Computed values

Task: estimate the HSE06@PBE result for SnGeSeTe (#6) ([100], [010] shear strain component = +3.6%).
Answer: calculated VBM–CBM gap 0.82 eV

Task: estimate the GGA-PBE result for ordered Hf₀.₆Zr₀.₄N (#12).
Answer: shortest bond length from Hf to its first coordination sphere 2.244 Å and largest Hf–ligand distance in the first coordination shell 2.281 Å

Task: estimate the HSE result for Ge4SSe3 (Pm).
Answer: calculated VBM–CBM gap 1.32 eV
Experiment gives GeS0.25Se0.75 (alloy, Pnma) a band gap of 1.27 eV (nanostructure, diffuse reflectance).

Q: What does GGA-PBEsol give for the indium gallium phosphide InGa₂P₃ (#119) ([100], [001] shear strain component = +6.75%)?
A: The mh* (harmonic average over directions) is 0.202 m0, the strain energy Es is 17.35 meV per atom and the shear stress is 3.773 GPa.

Q: What does revPBE give for In₃NPAs (#156)?
A: The enthalpy of formation is 0.02 eV/atom.

Q: What does rev-vdW-DF2 give for NiMnP₂S₆ (#5) (biaxial ε∥ = -3.6%, (001) plane)?
A: The magnetic moment per atom is 0.30 Bohr magnetons per atom.

Task: estimate the MACE-MPA-0 (machine-learned potential) result for intermetallic RuNiCo₂ (#160).
Answer: enthalpy of formation 0.14 eV/atom

Q: What does r²SCAN give for wurtzite HgTe (P63mc)?
A: The Voigt–Reuss–Hill shear modulus is 13.37 GPa, the E_VRH is 36.06 GPa, the elastic constant C11 is 58.49 GPa, the elastic constant C12 is 33.73 GPa, the elastic constant C13 is 25.39 GPa and the elastic constant C33 is 70.80 GPa.
Experimentally, HgTe (F-43m) has a shear modulus of 14.6 GPa (290 K, Hill average from single-crystal stiffnesses) and a Young's modulus of 39.4 GPa (290 K, Hill average from single-crystal stiffnesses).

Q: What does GGA-PBEsol give for Al₈P₅As₂Sb (#160)?
A: The enthalpy of formation is -0.45 eV/atom.

Q: What does rev-vdW-DF2 give for ordered WS₁.₇₅Se₀.₂₅ (#6) (ε_[010] = +1%, uniaxial) (remark: doubtful)?
A: The average electron effective mass is 0.63 m0.

Task: estimate the GGA-PBEsol result for Ba2FeNbO6 (Amm2).
Answer: density of electronic states g(E) within roughly 0.2 eV on either side of the Fermi level 0.225 states/eV per atom, DOS spin polarization near EF -54.87 % and highest spin moment of any atom 3.400 μB

Task: estimate the r²SCAN result for TiNi2Al3 (P-3m1).
Answer: density of electronic states g(E) within roughly 0.2 eV on either side of the Fermi level 0.775 states/eV per atom

Q: What does rev-vdW-DF2 give for AlBCTe (P3m1)?
A: The atomic volume is 15.5 Å³/atom.

Q: What does DFT-LDA give for the lead zirconium titanium oxide Pb₂ZrTiO₆ (#160) (remark: doubtful: it includes the strain energy of another functional's geometry)?
A: The energy difference ΔE with respect to the P4/mmm phase is -43.48 meV per atom.

Task: estimate the GW (G₀W₀@PBEsol) result for alpha-GeTe (#160).
Answer: calculated Eg^dir 0.545 eV

Task: estimate the PBE+D3 result for Ga₂AlAs₂Bi (#119) (remark: without LO-TO splitting).
Answer: highest optical phonon frequency at Γ 344 cm⁻¹